First-principles data

With r²SCAN, we obtain for V2Mn3O8 (space group #2) a hole effective mass (harmonic mean over directions) of 1.828 m0 and a largest local magnetic moment (spin contribution) of 4.189 Bohr magnetons. As measured, V2Mn3O8 (Cmce) has an ordered moment of 3.9 μB (for Mn, 3.04 K, neutron powder diffraction). With r²SCAN, we obtain for Li2Cs2SeTe (space group #99) a hole effective mass (harmonic mean over directions) of 0.915 m0. With r²SCAN, we obtain for TaTl2FrO4 (space group #121) a hole effective mass (harmonic mean over directions) of 0.820 m0. Calculations on SnIn2Al2O8 (space group #12) with GGA-PBEsol (remark: doubtful) yield a hole effective mass (harmonic mean over directions) of 3.568 m0. Calculations on HgMg2N2 (space group #12) with GGA-PBEsol (remark: doubtful) yield a hole effective mass (harmonic mean over directions) of 1.292 m0. Calculations on HgCd2SeTe2 (space group #8) with MN15-L yield a hole effective mass (harmonic mean over directions) of 0.123 m0. Calculations on Sb2GaN2As (space group #156) with MS-B86bl (remark: doubtful: the gap is so narrow that the bands may be inverted) yield a hole effective mass (harmonic mean over directions) of 0.377 m0. Calculations on LiScPb2O6 (space group R3) with r²SCAN (remark: doubtful) yield a hole effective mass (harmonic mean over directions) of 2.767 m0.